First-principles data

orthorhombic TiMo2Sn in Ama2 was studied in PBEsol, where its ΘD (elastic) equals 412.9 K. trigonal HfSn2Se6 in P-3m1 was studied in HSE06+D3(BJ), where its computed energy gap equals 0.98 eV. Within HSE06, tetragonal Ti2CuGe in P4/mmm (-0.5% isotropic strain within the (001) plane) is found to have a density of states within about 0.2 eV of the Fermi energy of 0.677 states/eV per atom, an average vF of 3.452 10⁵ m/s, an E(ε) − E(0) of 0.431 meV per atom and an average in-plane normal stress (+ tensile, − compressive) of -0.938 GPa. monoclinic AgSn in P21/m was studied in PBEsol (remark: without LO-TO splitting), where its highest Γ-point phonon frequency equals 153 cm-1. Within r2SCAN, CsCl-type IrAl is found to have a volume of 13.4 Å^3/atom. tetragonal Pt4Ag6LiAu in I4/mmm was studied in r2SCAN (remark: doubtful), where its density of states within about 0.4 eV of the Fermi energy equals 0.412 states/eV per atom. Within SevenNet-0 (machine-learned potential), trigonal LaZnAs in P3m1 is found to have a Voigt–Reuss–Hill shear modulus of 13.48 GPa, an isotropic Young's modulus in the Voigt–Reuss–Hill (VRH) scheme of 37.82 GPa, a C11 of 84.85 GPa, a C12 of 60.01 GPa, a C13 of 55.86 GPa and a C33 of 73.12 GPa. tetragonal LaCo2B2 in I4/mmm was studied in r2SCAN, where its lowest optical phonon frequency at Γ (imaginary shown as negative) equals 120.8 cm-1, its phonon-limited basal-plane resistivity at 300 K equals 26.56 μΩ·cm, its e-ph resistivity at 300 K (I ∥ c) equals 18.91 μΩ·cm, its electron-phonon coupling parameter equals 0.342 and its electron MFP at 300 K equals 6.885 nm. Experiment gives LaCo2B2 (I4/mmm) a resistivity of 70 μΩ cm (polycrystal, 300 K, DC four-probe).